Computed values

| compound | symmetry | theory | remark | B/G | longitudinal elastic wave velocity (v_l) [km s⁻¹] | v_t [km s⁻¹] | average sound velocity [km s⁻¹] | Debye temperature [K] | minimal lattice thermal conductivity (k_min) [W/m·K] | observed |
|---|---|---|---|---|---|---|---|---|---|---|
| Mn₃Ni₁₂Si | P4/mmm | r2SCAN meta-GGA | metallic, and in good metals electrons carry most of the heat | 1.97 | 6.25 | 3.44 | 3.83 | 513 | 1.5 | - |
| K₂UTeO₇ | P2₁/c | r2SCAN meta-GGA | - | 2.43 | 3.90 | 2.01 | 2.25 | 267 | 0.70 | - |
| Sc₄Zn₃In | R3̄m | r2SCAN meta-GGA | metallic, and in good metals electrons carry most of the heat | 1.78 | 5.15 | 2.92 | 3.24 | 359 | 0.84 | - |
| CaLaPd₂In₄ | Amm2 | r2SCAN meta-GGA | metallic, and in good metals electrons carry most of the heat | 2.45 | 3.84 | 1.98 | 2.21 | 231 | 0.53 | - |
| Nb5Cr4Ru | P4/mmm | r2SCAN meta-GGA | metallic, and in good metals electrons carry most of the heat | 3.09 | 5.78 | 2.75 | 3.09 | 373 | 1.0 | - |
| HfNb₃Zn₈ | P3m1 | r2SCAN meta-GGA | metallic, and in good metals electrons carry most of the heat | 1.71 | 5.34 | 3.06 | 3.40 | 409 | 1.0 | - |
| Y7Pt2S2 | Imm2 | r2SCAN meta-GGA | metallic, and in good metals electrons carry most of the heat | 1.95 | 4.13 | 2.28 | 2.54 | 260 | 0.57 | - |
| MgHfRuIr | F-43m | r2SCAN meta-GGA | metallic, and in good metals electrons carry most of the heat | 2.12 | 4.84 | 2.61 | 2.91 | 345 | 0.89 | - |
| indium(II) telluride (InTe) | R3m | r2SCAN+rVV10 | - | 1.70 | 2.69 | 1.55 | 1.72 | 155 | 0.30 | InTe (I4/mcm): Debye temperature 169 K (single crystal, calorimetric, T^3 term of the specific heat) |
| disodium diselenide (Na₂Se₂) | P6₃/mmc | r2SCAN+rVV10 | - | 1.88 | 3.64 | 2.03 | 2.26 | 231 | 0.50 | - |
| La₂Al₂I | P6₃/mmc | r2SCAN+rVV10 | metallic, and in good metals electrons carry most of the heat | 1.43 | 4.44 | 2.67 | 2.95 | 285 | 0.57 | - |
| ScIrSn | P6̄2m | r2SCAN meta-GGA | metallic, and in good metals electrons carry most of the heat | 2.78 | 4.36 | 2.15 | 2.41 | 270 | 0.68 | - |
| γ-gallium monoselenide | - | r2SCAN+rVV10 | - | 1.57 | 3.42 | 2.01 | 2.23 | 228 | 0.49 | GaSe (hexagonal, P63/mmc): Debye temperature 190 K (at 0 K) |
| SrNi₂In₅ | Immm | r2SCAN meta-GGA | metallic, and in good metals electrons carry most of the heat | 1.85 | 3.93 | 2.20 | 2.45 | 260 | 0.59 | - |
| CuGe₂SiAs₄ | Fmm2 | r2SCAN meta-GGA | metallic, and in good metals electrons carry most of the heat | 2.83 | 4.20 | 2.06 | 2.31 | 245 | 0.59 | - |
| SrNiGe | P2₁3 | r2SCAN meta-GGA | metallic, and in good metals electrons carry most of the heat | 2.48 | 4.39 | 2.25 | 2.52 | 269 | 0.64 | - |